We ran r2SCAN on orthorhombic calcium ferrate(IV) and found that its volume is 10.5 Å³ per atom.
When the (101) surface of anti-Ruddlesden-Popper Ba4Sb2O (I4/mmm) is calculated with r2SCAN+rVV10, the surface energy is 0.63 J/m².
When orthorhombic O10Sn3Ti2 (Cmm2, no. 35) is calculated with HSE06, with r2SCAN's spin-orbit correction, the theoretical band gap in the cell is 3.60 eV.
When the (101) surface of Th2B2C3 (Pnnm) is calculated with r2SCAN, the work function is 2.70 eV.
We ran HSE06 on triclinic C4H6O2S2 (P-1, no. 2) and found that its theoretical band gap is 3.68 eV.
As measured, TiO2 (rutile, P42/mnm) has a mean surface energy of 2.2 J/m² (anhydrous surface). We ran r2SCAN on the (001) surface of ramsdellite TiO2 (Pnma) and found that its surface energy is 0.59 J/m².
When the (010) surface of Zn3CrN4 (Pmn21) (no spin) is calculated with r2SCAN, the ionization potential is 5.23 eV.
We ran r2SCAN on cubic Cr3NTa3 (Fd-3m, no. 227) and found that its formation energy is -0.41 eV per atom.
We ran r2SCAN+U on orthorhombic Mn2O5Tm (Pbam, no. 55) (remark: 4f moments left out) and found that its largest atomic moment is 3.27 μB, its magnetisation is 0.00 T and its lead of parallel spins over the best other order is -8 meV per magnetic atom.
When a (210)-oriented surface of FeB-type titanium monoboride is calculated with r2SCAN, the work function is 4.21 eV.
Experimentally, CaO4Pd3 (Pm-3n) has a band gap of 0.25 eV (cubic NaPt3O4-type, ceramic, transport measurements). When cubic CaO4Pd3 (Pm-3n, no. 223) is calculated with HSE06 with spin-orbit coupling, the theoretical band gap is 0.26 eV.
When trigonal CeLi2N2 (P-3m1, no. 164) is calculated with r2SCANh, the theoretical least direct gap is 2.53 eV, the density is 5.07 g/cm³ and the energy above competing phases is -151 meV/atom.
When a (112)-oriented surface of orthorhombic CuSnZr (Pnma, no. 62) is calculated with r2SCAN, the work function is 4.27 eV.
We ran r2SCAN+D4 on Sb2C4O5F12 (C2/c) and found that its formation energy is -1.80 eV per atom.
We ran r2SCAN+rVV10 on Cd2ZnTe2Se (Cmc21) and found that its shear modulus is 17 GPa and its Young's modulus is 45 GPa.
When the (111) surface of B11 TiAu (P4/nmm) is calculated with r2SCAN, the surface energy is 1.73 J/m².